Sn3Se5S [R3], two-dimensional structure, 2 layers; HSE06@PBE; calculated minimum direct energy gap: 1.525 eV [experimental value: bulk Sn3Se5S (alloy, P-3m1): optical gap = 1.41 eV (300 K, piezoreflectance)]